monoclinic Mg₂ZrO₄ (space group C2/m, No. 12) | PBEsol | shear sound speed (polycrystalline): 3.958 km s⁻¹ | Debye temperature from elastic constants: 562.9 K
orthorhombic NH₄Br (space group Imm2, No. 44) | PET-MAD-S 1.6 (machine-learned potential) | volume: 13.7 A^3/atom [lab value: NH4Br (P-43m): volume 10.67 Å³/atom (diffraction)]
LaPtPdAu (space group Pmmm) | PBEsol (remark: without LO-TO splitting) | maximum zone-center phonon frequency (no LO-TO splitting): 160 cm^-1
tetragonal ScGa₂AlN₄ (space group P4̄m2, No. 115) | r2SCAN | volume: 11.9 A^3/atom
tetragonal GaAlP₂ (space group P4̄m2, No. 115), -2.4% biaxial strain in the (110) plane | PBEsol | volume: 19.8 A^3/atom
monoclinic BaZnIn (space group C2/m, No. 12) | PET-OMat-S (machine-learned potential) (remark: doubtful: it relaxed to a cell whose proportions differ from the given one's by over 8%) | bulk modulus K: 26 GPa
Sr2CaMgO4 (space group I-4m2) | SevenNet-l3i5 (machine-learned potential) | volume: 14.9 A^3/atom
cubic Al₃InN₄ (space group P4̄3m, No. 215) | HSE06 | calculated bandgap: 3.76 eV
hexagonal Ti₂Cu₃Ag (space group P6̄m2, No. 187) | r2SCAN | volume: 14.0 A^3/atom
MgCd2Se3 (space group P3m1) | PET-OMat-S+D3(BJ) (machine-learned potential) | E_f: -0.77 eV/atom
monoclinic KHClI (space group Pm, No. 6) | r²SCAN+SOC | calculated bandgap: 4.31 eV
tetragonal CsRbTe (space group P4₂/mmc, No. 131) | PET-OMAD-S (machine-learned potential) | Debye temperature from elastic constants: 98.90 K